Calculated properties

We ran r2SCAN+rVV10 on CaPbCu2SnTe4 [P1] and found that its volume is 29.3 Å³ per atom.
When SbAsSe2S [P2_1/c] is calculated with r2SCAN+rVV10, the volume is 26.8 Å³ per atom.
We ran optB86b-vdW on TaS2 [P6_3mc] and found that its volume is 19.5 Å³ per atom. In the lab, TaS2 (Fmm2) shows a volume of 35.06 Å³/atom (diffraction).
When MgCa4O5 [C2/m] (NSP calculation) is calculated with r2SCAN+U, the volume is 12.9 Å³ per atom.
We ran DFT (PBEsol) on Be5Ba [P6/mmm] and found that its volume is 13.8 Å³ per atom.
We ran r2SCAN meta-GGA on In6Se3S4 [R3] and found that its volume is 23.8 Å³ per atom.
We ran r2SCAN meta-GGA on BeFe2TiSi2 [C2/m] and found that its volume is 11.7 Å³ per atom.
We ran DFT (PBEsol) on Ta2OsAl3 [P63/mmc] and found that its volume is 15.2 Å³ per atom.